Calculated properties

At the r²SCAN level, AgAlO2 in P63/mmc (+1.2% shear strain between [11-20] and [1-100]) shows a mean electron mass of 0.52 m_e.
According to r²SCAN, Ag2CoAl3 in P4/mmm has a bulk modulus of 127 GPa.
According to LAK, monoclinic Ge3SnC4 in Pm (remark: doubtful: it includes the strain energy of another functional's geometry) has an energy of formation of 0.97 eV/atom.
At the GGA-PBEsol level, monoclinic Sn4C5 in C2/m shows an elastic Debye temperature of 383.3 K.
According to revM06, rhombohedral TlGaF6 in R-3 (+3% biaxial strain in the (0001) plane) has a calculated band gap of 7.19 eV.
At the HSE level, rhombohedral Cs2K2CdAsP in R-3m (R-3m order with 100% unlike pairs) shows an energy of formation of -0.41 eV/atom.
At the GGA-PBEsol level, orthorhombic YScGaN3 in Imm2 (at 7.5 GPa) shows a volume of 11.4 Å³/atom.
According to HSE, rhombohedral CaBi2GeO6 in R3 (on the lattice of CaBi2NbO6) has a calculated smallest direct gap of 3.768 eV and a median energy of the optical transitions of 7.065 eV.
At the MACE-MPA-0 (machine-learned potential) level, orthorhombic Hg2Cd3Se4Te in Imm2 shows a shear modulus (Hill average) of 13.25 GPa, a Young's modulus (Hill average) of 35.58 GPa, a Poisson's ratio (Hill average) of 0.343, a longitudinal speed of sound in a polycrystal of 3.000 km/s, a transverse speed of sound in a polycrystal of 1.465 km/s and an elastic Debye temperature of 154.7 K.
According to HISS, Pt10GaPb in Pmmm has a density of states within about 0.4 eV of the Fermi level of 0.530 states/eV per atom.
At the PET-OMat-S (machine-learned potential) level, tetragonal In4NP2As in I-42m shows a bulk modulus of 64 GPa.
According to PET-OMat-S (machine-learned potential), tetragonal Ta4Mo3 in I4/mmm has an energy of formation of -0.17 eV/atom.
At the r²SCAN level, monoclinic Ca2CoAu3 in C2/m shows a bulk modulus of 84 GPa.
At the r²SCAN+rVV10 level, trigonal SnW3Se5Te3 in P3m1 (on the lattice of VW3Se5Te3) shows a density of states within about 0.4 eV of the Fermi level of 0.438 states/eV per atom.
According to PET-MAD-S 1.6 (machine-learned potential), Pb4Zn2Se5Te in P3m1 has an energy of formation of -0.54 eV/atom.
According to GGA-PBEsol, tetragonal ErPdAs2 in P4/nmm (remark: not the ground state) has a volume of 18.6 Å³/atom.
According to r²SCAN, tetragonal Sc2MnAuC in P4/mmm (remark: not the ground state; doubtful) has an elastic constant C44 of 68.09 GPa, a largest spin moment on one atom of 3.275 μB, an orbital moment of the most magnetic element of 0.021 μB, a Poisson's ratio (Hill average) of 0.233, a longitudinal speed of sound in a polycrystal of 5.558 km/s and a transverse speed of sound in a polycrystal of 3.280 km/s.
At the PET-OMAD-S+D3(BJ) (machine-learned potential) level, orthorhombic Ga2SeTe2 in Imm2 shows a volume of 26.9 Å³/atom.
At the GGA-PBEsol level, rhombohedral Ag3VSSe3 in R3m shows a lowest optical phonon at the zone centre (negative if imaginary) of 38.98 cm⁻¹.
At the HSE06+D3 level, In4Ga2Se5S in P3m1 (+2.4% uniaxial strain along [1-100]) shows a mean transverse strain of -0.341 %.
According to DD-r²SCANH, orthorhombic K2TaNbO6 in Imm2 has a calculated smallest direct gap of 4.038 eV.
At the PET-OMat-S (machine-learned potential) level, trigonal MgCd3Se2Te2 in P3m1 shows a volume of 32.6 Å³/atom.
At the GGA-PBEsol level, monoclinic SnSi2 in Pm shows a calculated smallest direct gap of 0.164 eV.
According to MEAM (force field), trigonal NiTi in P-3 (-1% biaxial strain in the (0001) plane) has an energy relative to the unstrained cell of 2.047 meV/atom and a mean in-plane stress, positive in tension of -2.414 GPa.
According to GGA-PBEsol, rhombohedral MgMnRu2 in R-3m has a density of states within about 0.4 eV of the Fermi level of 1.094 states/eV per atom, a shear modulus (Hill average) of 72.50 GPa, a Young's modulus (Hill average) of 193.0 GPa, an elastic constant C11 of 311.8 GPa, an elastic constant C12 of 144.7 GPa and an elastic constant C13 of 114.9 GPa.
According to DFT-LDA, orthorhombic IF5 in Cmc2_1 has a volume of 14.0 Å³/atom. Experiment gives IF5 (C2/c) a volume of 15.91 Å³/atom (diffraction).
At the GGA-PBEsol level, FeRh4ZnIn2 in P4/mmm shows a lattice constant a of 4.360 Å, a lattice constant c of 6.175 Å, a density of 10.79 g/cm³ and a mean distance to the nearest neighbour of 2.667 Å.
According to HSE, trigonal Ca2YSe3 in P-3m1 has a volume of 25.1 Å³/atom.
According to DFT-LDA, hexagonal Mn3Si in P6_3/mmc (remark: not the ground state) has a net moment of 0.25 μB/atom.
At the GGA-PBEsol level, monoclinic K2SrCd2Te4 in C2/m shows a mean electron mass of 0.18 m_e.
According to optB86b-vdW, tetragonal MnRh2In in P4/mmm (+1% biaxial strain in the (001) plane) has a net moment of 1.08 μB/atom.
According to r²SCAN, cubic CsVF6 in F-43m has an energy of formation of -3.08 eV/atom.